Simulation summary

According to DFT (PBEsol), a neutral vacancy on the Cu sublattice (next to 4 Cu, 2 Ge and 6 Zn) in monoclinic Cu6Zn5Ge [P2/m] (24-atom cell) has a DOS within ~0.4 eV of EF of 0.263 states/eV per atom. At the r2SCAN meta-GGA level, monoclinic Sn3SiSeO7 [C2] shows a crystallographic density Dx of 5.714 g/cm³, a mean NN distance of 1.937 Å, a lattice parameter a of 5.906 Å, a lattice parameter b of 9.481 Å, a unit-cell parameter c of 6.047 Å and a β angle of the conventional unit cell of 99.11 °. According to HSE06 hybrid DFT, double perovskite Ba2CaWO6(110) surface [Fm-3m] (5.9 Å film) has a theoretical direct band gap of 3.780 eV. When bulk Ba2CaWO6 (I4/m) is measured, the optical gap is 3.6 eV (at room temperature, from the onset of optical absorption). According to r2SCAN meta-GGA, tetragonal Ta2WSi2(100) surface [P4/mbm] (13.1 Å film) has a mean NN distance of 2.507 Å, a film thickness measured between the outermost atomic centers of 11.80 Å and a smallest interatomic separation of 2.406 Å. According to r2SCAN meta-GGA, orthorhombic NbPt2 [Immm] has a lattice parameter a of 2.807 Å, a lattice parameter b of 3.969 Å, a unit-cell parameter c of 8.521 Å, a crystallographic density Dx of 16.90 g/cm³, a mean NN distance of 2.802 Å and a smallest interatomic separation of 2.801 Å. Experiment gives it a = 2.801, b = 3.951, c = 8.459 Å (diffraction, on the paper's own axes). At the HISS level, orthorhombic Zr2TiGeO8(100) surface [Imm2] (9.9 Å film) shows a theoretical bandgap energy of 4.0 eV. At the HISS level, orthorhombic MoCoGe4 [Pmc2_1] shows a theoretical bandgap energy of 0.0 eV. At the optB88-vdW level, monoclinic SrPd4Al8 [C2/m] shows a DOS within ~0.4 eV of EF of 0.288 states/eV per atom. At the HISS level, tetragonal CaY2As2(101) surface [P4/mbm] (10.5 Å film) shows a theoretical direct band gap of 0.225 eV. At the DFT (PBEsol) level, trigonal Sm2CN2O2(11-20) surface [P-3m1] (9.5 Å film) shows a mean NN distance of 1.794 Å, a film thickness measured between the outermost atomic centers of 7.497 Å and a smallest interatomic separation of 1.233 Å. At the PBEsol+DMFT level, Fe5Si3 [P63/mcm] shows a long-time d-shell moment in the paramagnet (maximum over sites) of 1.060 μB and a largest unscreened (instantaneous) d-shell local moment of 1.990 μB. According to HSEsol, tetragonal RhNi3(100) surface [I4/mmm] (7.1 Å film) (remark: doubtful: it includes the strain energy of another functional's geometry) has a surface energy per unit area of 2.1 J m⁻².